Relaxed structures from a DFT study of Co on Al's site in AlF3 (R-3c)

They can include metastable forms and reference structures, such as a clean host or a free molecule. Learned potentials proposed many of the starting structures, and made any amorphous part.

A periodic cell (Al15CoF48, charge +1, net moment 5 μB), relaxed in HSE06 with forces of up to 0.15 eV/Å left:
64
Lattice="-4.884 -8.4593 0 -9.768 0 0 -4.884 -2.8198 -8.323" pbc="T T T"
F -14.27 -9.883 -7.284
F -9.272 -9.872 -7.27
F -16.069 -8.084 -7.284
F -11.157 -8.138 -7.323
F -13.612 -7.426 -7.286
F -8.743 -7.399 -7.264
F -11.797 -5.653 -7.261
F -6.911 -5.602 -7.323
F -13.675 -3.958 -7.27
F -8.758 -3.881 -7.261
F -11.231 -3.193 -7.325
F -6.352 -3.103 -7.273
Al -14.649 -8.464 -6.246
Al -9.78 -8.405 -6.205
Al -12.149 -4.25 -6.205
Al -7.366 -4.276 -6.205
F -15.684 -9.504 -5.206
F -10.786 -9.531 -5.24
F -13.229 -8.84 -5.209
F -8.364 -8.795 -5.18
F -15.031 -7.045 -5.209
F -10.244 -7.024 -5.201
F -8.328 -5.368 -5.199
F -13.193 -5.28 -5.178
F -5.886 -4.584 -5.241
F -10.72 -4.537 -5.202
F -7.735 -2.854 -5.181
F -12.621 -2.814 -5.242
Al -14.649 -5.644 -4.167
Al -9.765 -5.643 -4.167
Al -12.207 -1.414 -4.167
Al -7.323 -1.414 -4.167
F -11.795 -8.433 -3.154
F -6.337 -6.008 -3.156
F -11.166 -2.493 -3.154
F -6.91 -8.473 -3.092
F -13.644 -6.704 -3.092
F -8.81 -6.75 -3.132
F -11.202 -5.919 -3.135
F -9.287 -4.263 -3.132
F -4.499 -4.243 -3.125
F -6.301 -2.447 -3.125
F -8.745 -1.756 -3.095
F -3.846 -1.784 -3.128
Al -12.164 -7.011 -2.129
Al -7.381 -7.037 -2.129
Al -9.75 -2.882 -2.129
Al -4.881 -2.824 -2.088
F -13.178 -8.185 -1.061
F -10.772 -7.407 -1.073
F -5.856 -7.33 -1.064
F -7.733 -5.635 -1.072
F -10.787 -3.889 -1.071
F -3.462 -3.204 -1.05
F -10.258 -1.416 -1.064
F -5.26 -1.405 -1.05
F -8.299 -8.095 -1.009
F -12.62 -5.686 -1.011
F -5.918 -3.862 -1.048
F -8.373 -3.149 -1.011
Al -12.207 -4.234 -0.006
Al -7.323 -4.234 -0.005
Co -9.765 -0.004 -0.005
Al -4.881 -0.004 -0.006

A periodic cell (Al15CoF48, charge +1, net moment 1 μB), relaxed in DD-RSH-CAM with forces of up to 0.26 eV/Å left:
64
Lattice="-4.884 -8.4593 0 -9.768 0 0 -4.884 -2.8198 -8.323" pbc="T T T"
F -14.404 -9.881 -7.286
F -9.397 -9.919 -7.327
F -16 -7.97 -7.286
F -11.098 -8.023 -7.311
F -13.548 -7.542 -7.29
F -8.676 -7.525 -7.27
F -11.94 -5.649 -7.267
F -7.041 -5.609 -7.312
F -13.652 -3.827 -7.329
F -8.684 -3.76 -7.267
F -11.162 -3.302 -7.316
F -6.249 -3.192 -7.332
Al -14.649 -8.464 -6.246
Al -9.772 -8.424 -6.221
Al -7.354 -4.26 -6.221
Al -12.169 -4.247 -6.221
F -15.744 -9.391 -5.201
F -10.849 -9.417 -5.239
F -13.296 -8.948 -5.204
F -8.422 -8.922 -5.201
F -14.904 -7.049 -5.204
F -10.083 -7.038 -5.202
F -13.275 -5.165 -5.198
F -8.395 -5.221 -5.197
F -10.812 -4.667 -5.203
F -5.952 -4.696 -5.242
F -12.491 -2.816 -5.243
F -7.594 -2.841 -5.201
Al -14.649 -5.644 -4.167
Al -9.766 -5.643 -4.167
Al -12.207 -1.414 -4.168
Al -7.323 -1.414 -4.167
F -7.041 -8.471 -3.092
F -11.935 -8.447 -3.133
F -13.578 -6.593 -3.091
F -8.718 -6.617 -3.131
F -11.136 -6.064 -3.135
F -6.256 -6.122 -3.137
F -9.447 -4.249 -3.132
F -4.627 -4.239 -3.131
F -11.109 -2.363 -3.134
F -6.235 -2.34 -3.13
F -8.681 -1.87 -3.094
F -3.786 -1.897 -3.133
Al -12.176 -7.028 -2.114
Al -7.362 -7.04 -2.113
Al -9.76 -2.863 -2.112
Al -4.881 -2.824 -2.088
F -10.846 -7.528 -1.067
F -7.59 -5.638 -1.066
F -10.855 -3.764 -1.062
F -13.279 -8.101 -1.003
F -8.369 -7.985 -1.018
F -5.879 -7.462 -1.008
F -12.489 -5.68 -1.022
F -5.983 -3.745 -1.045
F -8.433 -3.265 -1.021
F -3.53 -3.318 -1.048
F -10.126 -1.371 -1.008
F -5.126 -1.407 -1.048
Co -14.65 -8.46 -0.005
Al -12.208 -4.234 -0.005
Al -7.323 -4.234 -0.005
Al -4.881 -0.005 -0.006
